Simulation summary

formula, space group, theory, remark, result, lab value
Fe2SiO4, Pnma, B3LYP, -, E_f -2.2 eV/atom, "formation enthalpy = -1481.6 kJ/mol, or -2.1937 eV/atom (fayalite, 298.15 K)"
Cs2HgSe2, Pbam, revTPSS, -, theoretical electronic band gap 2.1 eV, "optical gap = 3.0 eV (at an unstated temperature, by diffuse reflectance, on a powder)"
AsK3S11Ta2, Cc, LAK, -, E_f -1.0 eV/atom, -
OTl2, R-3m, r2SCAN+rVV10, -, a-axis lattice constant 3.502 Å; c-axis length 38.315 Å, "a = 3.516, c = 37.67 Å (trigonal)"
ErFeO3, Pnma, BLYP, -, E_f -2.5 eV/atom, "formation enthalpy = -1400 kJ/mol (298.15 K, solid-state electrochemical cells and DSC)"
MgSe4SnSr, Fdd2, "r2SCAN+rVV10, corrected for spin-orbit coupling", -, theoretical smallest direct gap 2.31 eV, -
C40 Si2V, -, AM05, -, atomic volume 12 Å^3/atom, volume = 12.82 Å³/atom (diffraction)
BFe2O12P3, P6_3/m, optB88-vdW, in its own antiferromagnetic order, net magnetization 0.0 μB per atom, -